When a 2D form of W3S4Se2 is calculated with DFT (LDA), the hole mass (harmonic mean over directions) is 0.452 m_e.
When LaLuO3 (lanthanum lutetium oxide) (#156) (biaxial ε_∥ = -1.6%, (0001) plane) is calculated with DFT-PBE, the lowest optical phonon at the zone centre (negative if imaginary) is 94.20 cm⁻¹.
We ran PET-MAD-S 1.6 (machine-learned potential) on Cd3SeTe2 (#156) (under uniaxial strain of +2% in the [0001] direction, other dimensions fixed) and found that its energy relative to the unstrained cell is 2.673 meV/atom and its uniaxial stress, positive in tension is 1.309 GPa.
When SnTiTe4 (#10) (uniaxially strained by +1% along [010]) is calculated with DFT-PBE, the calculated band gap is 0.00 eV.
We ran DFT-r2SCAN on Cs2AgInCl6 double perovskite (Fm-3m) and found that its calculated band gap is 1.60 eV.
We ran DFT-PBEsol on MoZrN2 (#166) (keeping the ZrTiN2 lattice) and found that its density of states within about 0.2 eV of the Fermi level is 0.497 states/eV per atom and its mean Fermi velocity is 5.333 10⁵ m/s.
We ran PBE+D3(BJ) on Sn5MgO6 (#6) (pressure: 5 GPa) and found that its volume is 16.0 Å³ per atom.
We ran PET-OMat-S (machine-learned potential) on La2O2Se (lanthanum oxyselenide) (#164) and found that its volume is 20.9 Å³ per atom. Experiment gives La2O2Se (P-3m1) a volume of 20.44 Å³/atom (diffraction).
We ran revPBE on β-gallium mononitride and found that its calculated smallest direct gap is 1.353 eV. Measurements on GaN (F-43m) find a band gap of 3.28 eV (zincblende, 0 K).
We ran DFT-r2SCAN on YN (yttrium(III) nitride) (#194) (remark: without LO-TO splitting) and found that its highest zone-center phonon frequency is 439 cm⁻¹.
We ran rSCAN on InScSi2O7 (#5) (uniaxially strained by +2% along [010]) and found that its calculated smallest direct gap is 3.941 eV.
When RuSbAs (#31) is calculated with DFT-PBE, the bulk modulus is 132 GPa.
When RbNaPb2Cl6 (P4/mmm) is calculated with DFT (LDA), the lattice constant a is 5.491 Å, the lattice constant c is 11.01 Å, the density is 3.678 g/cm³ and the mean distance to the nearest neighbour is 2.972 Å.
We ran PW91 on RuCuAl4 (I422) and found that its density of states within about 0.2 eV of the Fermi level is 0.512 states/eV per atom.
When a 2D form of GaS (gallium monosulfide) is calculated with HSE06@PBE, the calculated band gap is 3.26 eV.
When Al10MoW (#149) (+2% biaxial strain parallel to (10-10), zero out-of-plane strain) is calculated with SevenNet-l3i5 (machine-learned potential), the energy relative to the unstrained cell is 10.29 meV/atom and the mean in-plane stress, positive in tension is 5.062 GPa.
We ran HSE06@PBE on SnHf2GeO8 (#71) (uniaxially strained by -2.4% along [100]) and found that its calculated band gap is 3.97 eV.
When rutile (titanium(IV) oxide) (biaxial ε_∥ = +1.5%, (001) plane) is calculated with DFT-PBE (remark: without LO-TO splitting), the highest zone-center phonon frequency is 744 cm⁻¹. When unstrained TiO2 (rutile, P42/mnm) is measured, the highest zone-centre phonon is 826 cm⁻¹ (single crystal, B2g mode).
We ran DFT-PBEsol on Nb3Ta2N5 (#187) (+2.4% biaxial strain parallel to (0001), zero out-of-plane strain) (remark: doubtful) and found that its density of states within about 0.2 eV of the Fermi level is 0.093 states/eV per atom.
We ran DFT-r2SCAN on Ba3PbTa2O9 (P63/mmc) and found that its volume is 16.9 Å³ per atom.
We ran DFT-PBEsol on AgCrS2 (silver chromium disulfide) (#12) and found that its lattice constant a is 14.76 Å, its lattice constant b is 3.434 Å, its lattice constant c is 5.743 Å, its density is 5.165 g/cm³, its mean distance to the nearest neighbour is 2.343 Å and its β of the conventional cell is 98.32 °.
When CdTe (cadmium(II) telluride) (+2.4% biaxial strain parallel to (001), zero out-of-plane strain) is calculated with B3LYP, the calculated smallest direct gap is 1.310 eV. In experiments on unstrained CdTe (zincblende, F-43m), the band gap is 1.49 eV (298 K, direct).
We ran AM05 on SrRuO3 (I4/mcm) (-1.2% uniaxial strain along [100]) and found that its density of states within about 0.2 eV of the Fermi level is 0.592 states/eV per atom, its spin polarisation near the Fermi level is -15.53 % and its largest spin moment on one atom is 1.045 μB. Experiment gives unstrained SrRuO3 (perovskite, Pnma) an ordered moment of 1.4 μB (for Ru, neutron diffraction).
When 2H-carborundum (initial structure: wurtzite) is calculated with DFT-PBE, the formation energy is -0.27 eV per atom. When SiC (phase not stated) is measured, the formation enthalpy is -65.3 kJ/mol (298 K, marked uncertain).